Calculated properties

Crystal  Space group  Case  experiment  Theory  Remark  Result
RuMg₃C₄(100) surface  #71  3.4 Å slab  -  DFT-PBEsol  -  surface energy per unit area 1.24 J m-2
SnTiPbBaO₆  #6  -  -  DFT-PBE  -  ΔH_f -2.21 eV atom⁻¹
TiSi  -  slab cut parallel to the (010) plane, about 12 Å thick, with tantalum in place of the outermost titanium  -  DFT-PBEsol  -  nearest-neighbor distance averaged over all atoms 2.623 angstrom; thickness d from the bottommost to the topmost atom 10.47 angstrom; shortest interatomic distance between a substituted site and the remainder of the film 2.623 angstrom
NiCoSi₄  #59  neutral N interstitial defect, 24 atoms per supercell, pure elements as reference  -  SevenNet-0 (machine-learned potential)  -  formation enthalpy 1.02 eV
ZnHg₃MgTe₅(100) surface  #44  9.1 Å slab  -  DFT-PBEsol  -  nearest-neighbor distance averaged over all atoms 2.718 angstrom; slab thickness between the outermost nuclei 7.529 angstrom; shortest interatomic distance 2.592 angstrom
B2 AlCo(110) surface  -  10.1 Å slab  -  DFT-PBE  -  surface energy per unit area 2.14 J m-2
CoMnS₂(10-10) surface  #164  11.3 Å slab  -  DFT-PBEsol  -  net magnetic moment μ 0.51 μB per atom
PdTiSi₂(010) surface  #31  11.8 Å slab  -  PW91  -  surface energy per unit area 0.83 J m-2
Ge₂Sb₂S₅  #164  isolated sheet, 1L  -  HSE06@PBE  -  E_vac − E_VBM 5.68 eV
paraelectric SbSI  #62  neutral Sb vacancy, calculated in a cell of 24 atoms  undoped SbSI (Pnma): band gap 1.9 eV (powder, room-temperature diffuse reflectance)  rev-vdW-DF2  -  theoretical maximum bandgap in the neighbourhood of the Fermi energy 0.776 eV; theoretical energy of the lowest unoccupied state relative to the highest occupied state 0.000 eV
SnSb₂Se₂Te₂  #160  isolated sheet, 2-layer  -  PBE+D3(BJ)  -  cleavage energy 0.52 J m-2
Li₄SrCTe(11-20) surface  #160  10.6 Å slab  -  r2SCAN+D3(BJ)  doubtful: the cells may differ in a second way, such as a distortion that only some of them made, so their differences needn't come from the stated change  E_vac − E_VBM 2.61 eV
Mo₂AsP(100) surface  #31  8.3 Å slab  -  DFT-PBE  -  surface energy per unit area 1.74 J m-2
Bi₂La  #64  -  -  DFT-PBEsol  -  ΔH_f -0.75 eV atom⁻¹
TaCo2Al  P4/mmm  (110) surface, 3.9 Å film  -  DFT-PBEsol  -  surface energy per unit area 2.40 J m-2
CrCuS₂  #160  -  ordered moment 2.37 μB (for Cr, by neutron diffraction)  r2SCAN+rVV10  -  largest single-site spin moment (m_max) 2.741 μB
MoTaO₄(001) surface  #14  9.9 Å slab  -  DFT-PBEsol  doubtful: it includes the strain energy of another functional's geometry  surface energy per unit area 1.40 J m-2
FeSb  P63/mmc  (11-20) surface, 6.0 Å film  -  DFT-PBEsol  -  net magnetic moment μ 1.06 μB per atom
Al₂CoRu(110) surface  #225  6.2 Å slab  -  DFT-PBEsol  -  nearest-neighbor distance averaged over all atoms 2.486 angstrom; slab thickness between the outermost nuclei 4.165 angstrom; shortest interatomic distance 2.447 angstrom
Hg₄Se₃Te  #156  Bi-for-Hg substitution (site 1 of 4), 1 out of 16  -  DFT-PBEsol  -  substitutional energy 0.74 eV
AlGaSb₂  #156  -  -  DFT-PBE  doubtful: it includes the strain energy of another functional's geometry  ΔH_f -0.16 eV atom⁻¹
Al₇P₂As₂Sb₃  #8  Se-for-As substitution (site 1 of 2), 1 out of 6  -  DFT-PBE  doubtful  total magnetic moment per cell 0.000 μB; largest single-site spin moment (m_max) 0.000 μB
ZnMgSSe  #156  Te-for-Se substitution, 1 out of 9  -  DFT-PBEsol  -  substitutional energy 0.71 eV
WMoS3Se  Cm  neutral Se vacancy, 36-atom cell  -  PBE0@PBE  -  theoretical maximum bandgap in the neighbourhood of the Fermi energy 1.521 eV; theoretical energy of the lowest unoccupied state relative to the highest occupied state 1.521 eV